DFT results

Ti3HfSi8 [Amm2], -2% biaxial strain parallel to (100); GGA-PBE; cell volume per atom 14.5 Å^3/atom
wurtzite MgTe [P63mc], at 3 GPa; MACE-MPA-0 (machine-learned potential); cell volume per atom 32.1 Å^3/atom [lab value: MgTe (P63mc) at ambient pressure: volume 32.42 Å³/atom (diffraction)]
KGaO2 [Fd-3m], at 5 GPa; r²SCAN; cell volume per atom 17.2 Å^3/atom [lab value: KGaO2 (Pbca) at ambient pressure: volume 15.07 Å³/atom (diffraction)]
CuPt-ordered AlGaAs2, +1.2% uniaxial deformation along [0001]; GGA-PBE; cell volume per atom 23.8 Å^3/atom
NiBa2OF5 [C2/c]; PBE+U; cell volume per atom 15.6 Å^3/atom
hafnium silicate (HfSiO4) [Cmmm], +2.4% biaxial strain parallel to (100); GGA-PBE; cell volume per atom 10.7 Å^3/atom [lab value: unstrained HfSiO4 (I41/amd): volume 10.73 Å³/atom (diffraction)]
Nb4MoC2N3 [R-3m], at 5 gigapascals; GGA-PBE; cell volume per atom 10.6 Å^3/atom
Sn4Hf3GeN8 [Pm], +0.5% biaxial strain in the (100) plane; PET-OMat-S (machine-learned potential); cell volume per atom 16.7 Å^3/atom